Simulation summary

spinel CdCr2S4 (Fd-3m), +1% biaxial strain in the (001) plane, other dimensions held
functional: r²SCAN
remark: without LO-TO splitting
highest optical phonon frequency at Γ: 377 cm⁻¹
measured: unstrained CdCr2S4 (cubic spinel, Fd-3m): highest zone-centre phonon 396 cm⁻¹ (single crystal, Raman scattering)

monoclinic FeOsBi2I2 (P2/m, no. 10), +3% equibiaxial strain in (100), other strain components zero
functional: PBEsol
net magnetization: 0.29 μ_B/atom

TaCrMoC3 (P3m1)
functional: PBE
density: 9.936 g/cc
average nearest-neighbor distance: 2.147 Å
a-axis lattice constant: 3.095 Å
lattice parameter c: 7.350 Å
average Cr-site bond length (6 nearest neighbors): 2.107 Å

cubic perovskite CsMgF3
functional: LDA
calculated minimum direct band gap: 6.764 eV

rhombohedral BiFeO3
functional: rSCAN
net magnetization: 0.00 μ_B/atom
measured: BiFeO3 (perovskite): saturation moment per atom 0.01 μB (in a saturating field, 5 K, weak ferromagnetism of canted antiferromagnet, epitaxial film, SQUID magnetometry)

AlN
functional: GW (G0W0@LDA)
calculated VBM–CBM gap: 5.85 eV
measured: band gap 6.1 eV

tetragonal Ru8CuAl7 (I4/mmm, no. 139), ε_biax = +1.5% in the (001) plane
functional: PET-OMat-S (machine-learned potential)
average volume per atom: 13.7 A^3/atom

TaWMo3As5 (P3m1)
functional: PET-OMAD-S (machine-learned potential)
formation energy per atom: -0.27 eV/atom

orthorhombic GeSi3 (Fmm2, no. 42)
functional: HSE06
calculated VBM–CBM gap: 0.69 eV

tetragonal CsKMgS2 (P-4m2, no. 115)
functional: r²SCAN
remark: doubtful
hole conductivity effective mass (directional harmonic mean): 2.700 m₀

trigonal Li2ZrN2 (P-3m1, no. 164)
functional: SevenNet-l3i5+D3(BJ) (machine-learned potential)
remark: without LO-TO splitting
highest optical phonon frequency at Γ: 608 cm⁻¹

monoclinic SnSiO4 (Cc, no. 9)
functional: RPBE
calculated VBM–CBM gap: 2.91 eV